| formula | space group | theory | remark | ω_max(Γ) [cm-1] | measured |
|---|---|---|---|---|---|
| rock-salt lithium chloride | - | B3LYP | without LO-TO splitting | 134 | LiCl (Fm-3m): highest zone-centre phonon 201 cm⁻¹ (film, far-infrared transmission) |
| monoclinic zirconium trisulphide (ZrS3) | P21/m | vdW-DF3-opt2 | without LO-TO splitting | 503 | highest zone-centre phonon 529 cm⁻¹ (298 K, Ag mode, Raman) |
| cubic gallium monoarsenide | - | BLYP | without LO-TO splitting | 235 | highest zone-centre phonon 269 cm⁻¹ (far-infrared ellipsometry) |
| rock-salt lithium hydride | - | BLYP | without LO-TO splitting | 510 | highest zone-centre phonon 592.4 cm⁻¹ |
| Nb2CAs MAX phase | P63/mmc | r²SCAN+D3 | without LO-TO splitting | 611 | - |
| T′-phase neodymium copper oxide | - | RPBE | without LO-TO splitting | 477 | highest zone-centre phonon 511 cm⁻¹ (tetragonal T' structure, single crystal, infrared reflectivity) |
| bunsenite (nickelous oxide) | - | r²SCAN0 | without LO-TO splitting | 406 | highest zone-centre phonon 399 cm⁻¹ (at room temperature, by infrared reflectivity, on a single crystal) |
| gurimite (barium orthovanadate) | - | r²SCAN+D4 | without LO-TO splitting | 875 | - |
| cubic silver orthomolybdate (Ag2MoO4) | Fd-3m | LAK | without LO-TO splitting | 865 | highest zone-centre phonon 872 cm⁻¹ (powder, 295 K, micro-Raman) |
| zinc-blende InP | F-43m | BEEF-vdW | without LO-TO splitting | 283 | highest zone-centre phonon 304 cm⁻¹ (at room temperature, by Raman scattering, on a single crystal) |
| Na2Ti3O7 | P21/m | vdW-DF2 | without LO-TO splitting | 852 | - |
| rock-salt NbC | Fm-3m | PET-MAD, harmonic, on a structure that the potential relaxed and DFT didn't | without LO-TO splitting | 411 | zone-centre TO phonon 17 THz (zone-centre optical mode, TO and LO not distinguished) |
| rock-salt rubidium fluoride | - | r²SCAN0 | without LO-TO splitting | 160 | highest zone-centre phonon 156 cm⁻¹ (far-infrared reflection) |
| spinel zinc iron oxide | Fd-3m | revPBE+D3 | without LO-TO splitting | 608 | highest zone-centre phonon 647 cm⁻¹ (spinel, 300 K, Raman spectroscopy) |
| 1T-titanium(IV) selenide | - | r²SCAN-L | without LO-TO splitting | 292 | - |
| Ti2AlC MAX phase | P63/mmc | PET-MAD, harmonic, on a structure that the potential relaxed and DFT didn't | without LO-TO splitting | 629 | - |
| rock-salt calcium monoselenide | - | PBE+D3 | without LO-TO splitting | 186 | highest zone-centre phonon 168 cm⁻¹ (single crystal, infrared reflection) |
| Cu2SnS3 | Cc | AM05 | without LO-TO splitting | 346 | - |
| orthorhombic K1 O10 V4 | Cmcm | RPBE | it relaxed far from the starting structure; without LO-TO splitting | 1033 | - |
| cubic rubidium cobalt trifluoride (RbCoF3) | Pm-3m | vdW-DF2 | without LO-TO splitting | 339 | highest zone-centre phonon 372.6 cm⁻¹ (infrared reflectivity fit) |
| bromargyrite (silver monobromide) | - | revTPSS | without LO-TO splitting | 87 | highest zone-centre phonon 85 cm⁻¹ (25 K, far-infrared reflection) |
| fluorite europous fluoride | - | HSEsol | without LO-TO splitting | 288 | - |
| monoclinic Eu1 Ge1 K1 S4 | P21 | r2SCAN meta-GGA | without LO-TO splitting | 405 | - |
| ErPO4 | I41/amd | r²SCAN+rVV10 | without LO-TO splitting | 1071 | highest zone-centre phonon 1058 cm⁻¹ (295 K, micro-Raman) |